Simulation summary

CuAlBr₄ in I4̄ was studied in PET-MAD-S 1.6 (machine-learned potential) (remark: without LO-TO splitting), where its highest Γ-point phonon frequency equals 381 cm⁻¹.
Within PET-OMat-S (machine-learned potential), CoPt₃Fe₁₂ in P4/mmm (remark: without LO-TO splitting) is found to have a highest Γ-point phonon frequency of 280 cm⁻¹.
Within GGA-PBEsol, Ti₂BAs in Cmcm (remark: without LO-TO splitting) is found to have a highest Γ-point phonon frequency of 574 cm⁻¹.
Within SevenNet-l3i5 (machine-learned potential), C40 CrSi2 in P6222 (+1% uniaxial strain along [0001], other dimensions held) (remark: without LO-TO splitting) is found to have a highest Γ-point phonon frequency of 379 cm⁻¹. Measurements on unstrained CrSi2 (P6422) find a highest zone-centre phonon of 456 cm⁻¹ (single crystal, 295 K, circularly polarised Raman).
ScIr₂Cd in Fm3̄m was studied in GGA-PBEsol (remark: without LO-TO splitting), where its highest Γ-point phonon frequency equals 231 cm⁻¹.
Pt₄NiAl₂Si₃ in Amm2 was studied in GGA-PBEsol (remark: without LO-TO splitting), where its highest Γ-point phonon frequency equals 341 cm⁻¹.
Within GGA-PBEsol, Ce₂CoNiN in P4/mmm (remark: without LO-TO splitting) is found to have a highest Γ-point phonon frequency of 834 cm⁻¹.
Within SevenNet-l3i5 (machine-learned potential), TiRu3Al5 in Imm2 (remark: without LO-TO splitting) is found to have a highest Γ-point phonon frequency of 348 cm⁻¹.